revTPSS gives IrPtSi2 (P21/m) a theoretical bandgap energy of 0.00 eV. WC predicts that Li4NiO8Ru3 (R-3m, no. 166) has a net spin moment of 0.37 μB/atom. PBE+D3(BJ) gives NbPScTe2 (R3m, no. 160) a density of states N(E) averaged over approximately E_F ± 0.2 eV of 0.686 states/eV per atom. GW (G0W0@LDA) gives tetragonal zirconia (+3.6% biaxial strain in the (001) plane, other dimensions held) a theoretical bandgap energy of 5.02 eV. When unstrained ZrO2 (tetragonal, P42/nmc) is measured, the band gap is 5.8 eV. HSE03 predicts that a nanosheet of PtS3SeTi (on the lattice of SnPtS3Se) has a theoretical E_g^dir of 1.441 eV. PET-OMat-S (machine-learned potential) gives 21R-SiC (R3m) a formation energy per atom of -0.26 eV/atom. As measured, SiC (F-43m) has a formation enthalpy of -73.1 kJ/mol (give or take 0.033, at 298 K). PBE+D3(BJ) predicts that phosphorus (Cmce, no. 64) (+2.4% biaxial strain in the (010) plane) (remark: without LO-TO splitting) has a highest Γ-point phonon frequency of 443 1/cm. Experiment gives unstrained P (orthorhombic A17 black phosphorus, Cmce) a highest zone-centre phonon of 467 cm⁻¹ (Raman). PET-OMat-S (machine-learned potential) gives WN (P63/mmc) (-4.5% biaxial strain in the (0001) plane) a total energy per atom referenced to zero strain of 114.4 meV/atom and a ⟨σ_∥⟩ (tension positive) of -42.91 GPa. B3LYP gives GeO4Ti (Cmmm, no. 65) a theoretical E_g^dir of 3.084 eV. PET-MAD-S 1.6 (machine-learned potential) gives hexagonal close-packed palladium a Hill-averaged shear modulus G_H of 38.33 GPa, an E_Hill of 106.9 GPa, a C11 of 225.7 GPa, a C12 of 163.2 GPa, a C13 of 122.8 GPa and a C33 of 253.0 GPa. In experiments on Pd (Fm-3m), the shear modulus is 44 GPa (ultrasonic pulse-echo overlap) and the Young's modulus is 117 GPa (99.5% purity). LDA predicts that HfN2W (P-6m2, no. 187) (-1% biaxial strain in the (10-10) plane) has a c-axis length of 5.746 Å, a mass density of 15.55 g/cc, an average nearest-neighbor distance of 2.162 Å, a smallest first-neighbour distance of hafnium of 2.281 Å, a distance from hafnium to the furthest atom in its first coordination sphere of 2.293 Å and a relative change in the (10-10) interplanar spacing of 0.621 %. PBEsol predicts that a nanosheet of hafnium nitride bromide (+3% biaxial strain in its plane) (remark: without LO-TO splitting) has a highest Γ-point phonon frequency of 607 1/cm. PBE predicts that CaMoO6Pb2 (Fm-3m, no. 225) (remark: doubtful) has a directional harmonic mean hole mass ⟨1/m_h*⟩⁻¹ of 2.007 mₑ. PBE gives Cr4N5Zr (R-3m, no. 166) a density of states N(E) averaged over approximately E_F ± 0.2 eV of 0.583 states/eV per atom, a degree of spin polarisation around E_F of 49.99 % and a largest on-site spin moment of 2.608 μ_B. MACE-MPA-0 (machine-learned potential) gives InLiSe (P4/mmm) a minimum optical phonon frequency ω_min at the Γ point (imaginary modes negative) of -41.22 1/cm. revPBE gives Sc2Ru3Cu3C2 (P-4m2) a density of states N(E) averaged over approximately E_F ± 0.2 eV of 0.343 states/eV per atom.